First-principles data

formula; space group; system; functional; ΔH_f [eV atom⁻¹]; observed
Cs2Ni2O3; C2/m; -; HSE; -1.19; -
TiGeVO6; P-421m; -; r²SCAN+U; -2.55; -
TiWO4; P2_1/m; -; r²SCAN; -2.58; -
ScAsSe2S; Pnma; -; r²SCAN+rVV10; -1.09; -
YSbTe; P4/nmm; -; r²SCAN+rVV10; -1.32; -
W7GeSi4; P4/nmm; -; r²SCAN; -0.11; -
GaVO4; P2/c; -; r²SCAN; -2.31; -
ordered IrSn0.5Ge0.5; Pmmn; -; r²SCAN; -0.31; -
Ti3P-type Nb3Si; -; -; r²SCAN; -0.48; -
ScWN3; R3c; -; r²SCAN; -1.10; -
LiTiAl6; Fm-3m; -; r²SCAN; -0.24; -
Li4AsSe4I; I-4; no spin; r²SCAN; -0.94; -
NdLuSc2O6; P21/m; -; r²SCAN; -3.79; -
ScCuZnP2; P3m1; -; HSE; -0.83; -
Cs3SrSiS4I; P2_1/c; -; r²SCAN; -1.63; -
Cs2Mo4O13; P6_3; -; r²SCAN+U; -2.03; -
Ir6Sn5Bi; P-6; -; r²SCAN; -0.12; -
CsTa3Te3; P6_3/m; -; rev-vdW-DF2; -0.39; -
Cs2Ge2O3Se2; P-43m; -; HSE; -1.45; -
Hf2S; P6_3/mmc; -; r²SCAN; -1.17; -
Gd3O3N; P-31m; -; r²SCAN; -2.95; -
Hf2ReB2; P4/mbm; -; r²SCAN; -0.82; -
FePd3; P63/mmc; -; r²SCAN; -0.15; FePd3 (Pm-3m): formation enthalpy -63.99 kJ/mol (high-temperature direct synthesis calorimetry)
LiSrGa2AlN4; P42/m; -; r²SCAN+rVV10; -0.97; -
MgV2Co3Sb3; Imm2; -; r²SCAN; -0.28; -
KTeOF3; P2_1; -; r²SCAN; -2.21; -
NiZnGa4; P4/mmm; -; GGA-PBEsol; -0.15; -
Re2IrAl2; I4/mmm; -; GGA-PBEsol; -0.52; -
CsAl3Te5; P2_1/c; -; r²SCAN+rVV10; -0.74; -
SrPtBi; F-43m; -; r²SCAN; -0.72; -
Na2PdC4; C2/m; -; HSEsol; 0.37; -
PbZrO3; R3m; -; HSE; -2.54; -